crystal; space group; system; method; result; expt.
Sr2Cu2S3; R-3m; no spin; PBE; "density 4.44 g/cc; cohesive energy Ec 4.04 eV per atom"; -
TiMoPd6; P63/mmc; -; r2SCAN; computed electronic band gap 0.0 eV; -
BaCaAu2Ge2; P-3m1; no spin; r2SCAN; V/N 24 Å³/atom; -
orthorhombic V₂O₅; Pmmn, orthorhombic; -; r2SCAN; "shear modulus G 35 GPa; Young's modulus 88 GPa"; -
U₂BN₂; Cmcm, orthorhombic; -; r2SCAN; "maximum magnetic moment on an individual atom 1.37 μ_B; spin polarization ratio at the Fermi energy (absolute value) 0.0 %"; -
CaPtSi; P213; -; PBE; "density 6.73 g/cc; ΔE vs. competing phases -30 meV per atom; cohesive energy Ec 4.98 eV per atom; D(EF) 0.20 per eV per atom"; -
IrSiS₃; R-3, rhombohedral; -; r2SCAN+rVV10; V/N 18 Å³/atom; -
Na6BiH2Br; Fm-3m; temperature: 300; self-consistent phonons (a learned potential corrected by r2SCAN+rVV10, on DFT's structure as the potential relaxed it when warm); "lowest static mode wavenumber in the superlattice at 300 K from SCPH using an r2SCAN-corrected machine-learned force field 31 1/cm; lowest cell-doubling ω_static (SCPH, 300 K, r2SCAN-corrected MLP) 38 1/cm; static frequency of the lowest Γ-point optical phonon at 300 K from SCPH with an r2SCAN-corrected potential 43 1/cm; degree of anharmonicity at 300 K with zero-point vibrations included (SCPH, ML potential corrected to r2SCAN) 0.38; SCPH volume V at T = 300 K with an interatomic potential corrected to the r2SCAN level 21.86 Å³/atom; F_vib(300 K, SCPH, r2SCAN-corrected MLIP) -13.8 meV per atom"; -
LaZnNS; R3m; -; HSE06; "computed direct band gap 3.72 eV; density 5.25 g/cc"; -
Li₅BO₄; Pmmn, orthorhombic; -; r2SCAN; heat of formation -2.2 eV per atom; -
LiBeN; P21/c; -; r2SCAN; V/N 8 Å³/atom; volume 8.58 Å³/atom (diffraction)
silver nickel platinum oxide (Ag₂NiPtO₄); P2/m, monoclinic; -; the learned potential PET-OMATPES, at its own relaxed structure and not DFT's; "equilibrium volume predicted by a machine-learned interatomic potential 12.68 Å³/atom; formation energy from a machine learning potential at its own optimized geometries -0.649 eV per atom; ΔE_MLIP vs. competing phases (all phases MLIP-relaxed) -17 meV per atom"; -